{"compound": "LaCoPtSi₂", "space_group": "P4/nmm, #129", "system": "spins alternating (100) planes", "method": "DFT-HSE06", "calculated bandgap energy [eV]": 0.00}
{"compound": "Ge3Cl8", "space_group": "F-43c", "system": "at 4 GPa", "method": "GW (G₀W₀@PBE)", "calculated bandgap energy [eV]": 5.98}
{"compound": "Ca₄SnGeS₆", "space_group": "C2/m, #12", "method": "DD-r²SCANH", "calculated bandgap energy [eV]": 2.18}
{"compound": "Pb₂NbO₄", "space_group": "I4/mmm, #139", "method": "BEEF-vdW", "calculated bandgap energy [eV]": 0.00}
{"compound": "lithium orthovanadate", "space_group": "P2/c, #13", "system": "-2% uniaxial strain along [010]", "method": "sX-LDA", "calculated bandgap energy [eV]": 3.74, "observed": "unstrained Li3VO4 (Pmn21): optical gap 3.87 eV (single crystal, UV-visible transmission edge)"}
{"compound": "SrZnBiF", "space_group": "P4/nmm, #129", "method": "rev-vdW-DF2", "calculated bandgap energy [eV]": 0.00}
{"compound": "palladium(II) selenide", "space_group": "P6₃mc, #186", "method": "DFT-HSE06", "calculated bandgap energy [eV]": 0.00, "observed": "PdSe (B34, P42/m): band gap 0.2 eV (polycrystal, thermal gap, n-type)"}
{"compound": "Ca₃Ag₂Zn₂P₄", "space_group": "P3̄m1, #164", "method": "DFT-PBEsol", "calculated bandgap energy [eV]": 0.00}
{"compound": "C₆Br₆", "space_group": "P2₁/c, #14", "system": "on the lattice of C6I6", "method": "B3PW91", "calculated bandgap energy [eV]": 4.20}
{"compound": "V₄Mo₃Ru₂", "space_group": "P3̄m1, #164", "system": "at 4 GPa", "method": "SOGGA", "calculated bandgap energy [eV]": 0.00}
{"compound": "Ba₂PbTeO₆", "space_group": "C2/m, #12", "method": "LAK", "calculated bandgap energy [eV]": 2.85}
{"compound": "Mg₂Cd₃InCu₂", "space_group": "C222, #21", "method": "DFT-HSE06", "calculated bandgap energy [eV]": 0.00}
{"compound": "MgHg₂Te₃", "space_group": "Cmc2₁, #36", "method": "r²SCANh", "calculated bandgap energy [eV]": 1.18}
{"compound": "MgHg5S2Te4", "space_group": "P3m1", "method": "DFT-HSE06", "calculated bandgap energy [eV]": 0.00}
{"compound": "BaPd2As2", "space_group": "C2/m", "system": "at 3 GPa", "method": "HSEsol", "calculated bandgap energy [eV]": 0.00, "observed": "BaPd2As2 (P4/mmm) at ambient pressure: band gap 0 eV (a metal, no gap)"}
{"compound": "WCo₄Au₄", "space_group": "Cm, #8", "system": "on the lattice of WCo4Rh4", "method": "DFT-PBEsol", "calculated bandgap energy [eV]": 0.00}
{"compound": "Ca6SnSiO2", "space_group": "Fm-3m", "method": "revPBE0", "calculated bandgap energy [eV]": 0.94}
{"compound": "ScTaRuIn", "space_group": "P4mm, #99", "system": "on the lattice of ScZrRuIn", "method": "BEEF-vdW", "calculated bandgap energy [eV]": 0.00}
{"compound": "ordered Hf₀.₇₅Zr₀.₂₅Se₂", "space_group": "Pmmm, #47", "method": "DFT-r2SCAN", "calculated bandgap energy [eV]": 0.00}
{"compound": "Ga2B2P3Sb", "space_group": "R3m", "system": "+4.5% biaxial strain in the (0001) plane", "method": "TPSSh", "calculated bandgap energy [eV]": 0.74}
{"compound": "La₂InGaC₂O₂", "space_group": "P3m1, #156", "method": "DFT-HSE06", "calculated bandgap energy [eV]": 2.30}
{"compound": "Rb₂SrSn₂S₄", "space_group": "C2/m, #12", "system": "-1% biaxial strain in the (001) plane", "method": "DFT-HSE06", "calculated bandgap energy [eV]": 1.33}
{"compound": "Ag15P4S16Cl3", "space_group": "I-43d", "system": "-1.5% biaxial strain in the (110) plane", "method": "vdW-DF2", "calculated bandgap energy [eV]": 1.54}
{"compound": "ordered Si₁.₅Ge₀.₅C", "space_group": "C222, #21", "system": "at 3 GPa", "method": "DFT (LDA)", "calculated bandgap energy [eV]": 0.00}
{"compound": "TaV2Ni6Hg3", "space_group": "Cmmm", "system": "on the lattice of TaV2Ni6Zn3", "method": "HISS+SOC", "calculated bandgap energy [eV]": 0.00}
{"compound": "TiNbNi2Cu2", "space_group": "P-3m1", "system": "on the lattice of TiNbNi2Zn2", "method": "DFT-PBEsol", "calculated bandgap energy [eV]": 0.00}
{"compound": "Sr₂HfPtO₆", "space_group": "C2/m, #12", "system": "at 10 GPa", "method": "vdW-DF2", "calculated bandgap energy [eV]": 1.69}
{"compound": "BaFI", "space_group": "P4/nmm, #129", "system": "on the lattice of BaFBr", "method": "DFT-PBEsol", "calculated bandgap energy [eV]": 3.35}
{"compound": "Ba₂YLuAu₂Te₆", "space_group": "C2/m, #12", "method": "AM05", "calculated bandgap energy [eV]": 0.49}
{"compound": "CuBiS", "space_group": "P1, #1", "method": "DFT-PBEsol", "calculated bandgap energy [eV]": 0.00}
{"compound": "Cu₂PbGeS₂Se₂", "space_group": "C2, #5", "method": "mBJ", "calculated bandgap energy [eV]": 1.12}
{"compound": "YLuN₂", "space_group": "P3̄m1, #164", "system": "-1.2% biaxial strain in the (0001) plane", "method": "SCAN0", "calculated bandgap energy [eV]": 1.85}